compound; symmetry; method; result; lab value
double perovskite Ca₂CrSbO₆; -; DFT (PBEsol); "shear modulus (Hill average) 91.11 GPa; Young's modulus (Hill average) 232.0 GPa; largest spin moment on one atom 2.466 μB; Poisson's ratio (Hill average) 0.274; longitudinal speed of sound in a polycrystal 7.561 km/s; transverse speed of sound in a polycrystal 4.222 km/s"; ordered moment = 2.564 μB (for Cr, 2 K, neutron powder diffraction)
Hf3Zr3Zn2O2; Cm; MACE-MPA-0 (machine-learned potential); "shear modulus (Hill average) 65.21 GPa; Young's modulus (Hill average) 171.8 GPa; highest zone-centre vibration of the computed cell 368.8 cm⁻¹; energy of mixing from Zr3ZnO and Hf3ZnO in the Cmcm structure -7.313 meV/atom; Poisson's ratio (Hill average) 0.317; longitudinal speed of sound in a polycrystal 5.022 km/s"; -
Au4 Ba3; Immm; MACE-MPA-0 (machine-learned potential); "shear modulus (Hill average) 13.96 GPa; Young's modulus (Hill average) 36.91 GPa; Poisson's ratio (Hill average) 0.322; longitudinal speed of sound in a polycrystal 2.474 km/s; transverse speed of sound in a polycrystal 1.268 km/s; elastic Debye temperature 132.1 K"; -
V2Pd3; I4/mmm; MACE-MPA-0 (machine-learned potential); "shear modulus (Hill average) 65.67 GPa; Young's modulus (Hill average) 173.1 GPa; elastic constant C11 270.5 GPa; elastic constant C12 69.56 GPa; elastic constant C13 121.5 GPa; elastic constant C33 265.7 GPa"; -